Simulation summary

r2SCAN+rVV10 predicts that CoTeBr in P21/m has a bulk modulus of 35 GPa.

HSE predicts that the rubidium magnesium manganese fluoride Rb2MgMnF6 in #123 (+1% biaxial strain in the (001) plane) (remark: not the ground state) has a net moment of 0.50 μB per atom.

r²SCAN gives ordered K0.2Na0.8Br in #71 a hole mass (harmonic mean over directions) of 1.165 m_e.

DD-RSH-CAM gives LiYO2 in P4/nmm a reflectance at 589 nm of 7.923 %, a refractive index at 589 nm of 1.784, an extinction coefficient at 589 nm of 0.000, a refractive index at 193 nm of 2.091 and an extinction coefficient at 193 nm of 0.046.

GGA-PBEsol predicts that intermetallic AgCu in #123 (remark: doubtful) has a mean Fermi velocity of 11.69 10⁵ m/s.

GGA-PBEsol predicts that intermetallic Ni3Cu2Ga in #65 has a volume of 11.1 Å³ per atom.

HSE06+D3(BJ) gives C4H10N2S4 in P21/c (at 8 GPa) a calculated band gap of 0.00 eV.

RPA@r2SCAN gives the potassium nickel hydride K2NiH4 in #139 an energy of formation of -0.20 eV per atom.

HSE predicts that the strontium copper cadmium antimonide SrCu2CdSb2 in #164 has a volume of 23.0 Å³ per atom.

When C3H6N8 (P-1) is measured, the volume is 8.57 Å³/atom (150 K, diffraction). BEEF-vdW predicts that C3H6N8 in #2 has a volume of 9.5 Å³ per atom.

HSE06+D3 predicts that C2H6N4Se2 in #14 has a volume of 11.5 Å³ per atom.

HSEsol gives CTe2 in Pbcn (remark: doubtful) a mean electron mass of 0.72 electron masses.

GGA-PBEsol predicts that monoclinic nickel tungstate (remark: not the ground state) has a net moment of 0.33 μB per atom.

r²SCAN gives ordered In0.5Ga0.5N in #166 a lowest optical phonon at the zone centre (negative if imaginary) of 136.2 cm⁻¹.

r2SCAN+D3(BJ) predicts that ordered Zn0.25Hg0.75P2 in #12 (+1.5% biaxial strain in the (100) plane) (remark: doubtful: a label or description may not fit the structure that was computed) has a volume of 20.4 Å³ per atom.

DFT-LDA predicts that the zirconium nickel silicide ZrNiSi in #189 has a density of states within about 0.2 eV of the Fermi level of 0.551 states/eV per atom.

r2SCAN+rVV10 predicts that Ba2Sr4N3H3 in #12 (+1% biaxial strain in the (010) plane) has an energy relative to the unstrained cell of 1.023 meV/atom and a mean in-plane stress, positive in tension of 0.797 GPa.

r²SCAN gives intermetallic PtRh3Al in #44 a bulk modulus of 245 GPa.

PET-MAD-S 1.6 (machine-learned potential) predicts that WMoRuCu in Pmm2 (at 7.5 GPa) has a volume of 13.8 Å³ per atom.

PET-MAD-S 1.6 (machine-learned potential) predicts that Cs2SnCl5Br in #107 has an energy of formation of -1.77 eV per atom.

GGA-PBEsol predicts that MoCo4Pt in F-43m has a density of 12.56 g/cm³, a mean distance to the nearest neighbour of 2.440 Å, a lattice constant a of 6.532 Å and a mean distance from the Mo site to its 16 nearest neighbours of 2.738 Å.

r2SCAN+D3(BJ) predicts that cyanogen (C2N2) in #61 has a volume of 15.9 Å³ per atom.

GGA-PBEsol predicts that intermetallic MgLuPd4In2 in #166 (+0.75% uniaxial strain along [0001]) has a volume of 17.3 Å³ per atom.

HSE predicts that BaSrAg2O8 in P1 (remark: doubtful: it includes the strain energy of another functional's geometry) has an energy of formation of -0.82 eV per atom.

r2SCAN+D3(BJ) gives HfZrTaS6 in P3m1 (at 2 GPa) a density of states within about 0.2 eV of the Fermi level of 0.282 states/eV per atom.

r²SCAN predicts that YCr2AlO6 in R3 has a volume of 10.4 Å³ per atom.

LAK gives the tungsten iron gold nitride WFe2AuN in #123 (on the lattice of CrFe2AuN) a net moment of 1.03 μB per atom.

When unstrained CsYHgSe3 (orthorhombic, Cmcm) is measured, the band gap is 2.54 eV (single crystal, (001) face, measured on (001) crystal face). evGW0@r2SCAN gives the cesium yttrium mercury selenide CsYHgSe3 in #63 (+1.5% uniaxial strain along [010]) a calculated band gap of 2.69 eV.

WC gives intermetallic Ir2Ni in #164 (+1.5% biaxial strain in the (11-20) plane) a density of states within about 0.2 eV of the Fermi level of 1.370 states/eV per atom and a mean Fermi velocity of 3.754 10⁵ m/s.

r2SCAN+D3(BJ) gives TaW2S2Se4 in #156 a volume of 20.7 Å³ per atom.

MS-PBEl gives intermetallic ScMnPb in #129 a net moment of 1.18 μB per atom.

HISS predicts that Sr2AsF in #166 has a calculated smallest direct gap of 2.077 eV.